Computed values

Crystal, Space group, Case, Method, Result, experiment
Ag₂ThI₈, No. 12, -, r2SCAN+rVV10, "computed smallest direct band-gap energy Eg,dir 1.65 eV; computed SOC-corrected band gap 1.50 eV", -
SrV₄O₉, No. 85, -, r2SCAN+U, "computed smallest direct band-gap energy Eg,dir 2.34 eV", -
SnSeTe (75% Te), No. 62, random solid solution, HSE, "computed smallest direct band-gap energy Eg,dir 1.12 eV", -
GdBr₂Cl, No. 12, -, r2SCAN+rVV10, "computed smallest direct band-gap energy Eg,dir 3.53 eV", -
β-lead monoxide, No. 57, -, r2SCAN+rVV10, "computed smallest direct band-gap energy Eg,dir 2.70 eV; computed SOC-corrected band gap 2.31 eV", "band gap = 2.7 eV (at an unstated temperature); PbO (P4/nmm): smallest direct gap = 2.84 eV (300 K, optical absorption)"
La2Sn2O7, Fd-3m, -, r²SCAN, "computed smallest direct band-gap energy Eg,dir 3.52 eV; computed SOC-corrected band gap 3.51 eV", "optical gap = 3.93 eV (cubic, hydrothermal powder, 13 nm crystallites, from absorption edge, UV-vis diffuse reflectance), band gap = 4.5 eV (pyrochlore)"
β-tellurium trioxide, -, -, r²SCAN, "computed smallest direct band-gap energy Eg,dir 1.98 eV; computed SOC-corrected band gap 1.96 eV", "band gap = 3.25 eV (VF3-type rhombohedral (phase I, beta-TeO3), powder)"
C₇H₇ClCoN₂O₄, No. 15, -, r2SCAN+rVV10, "computed smallest direct band-gap energy Eg,dir 1.65 eV", -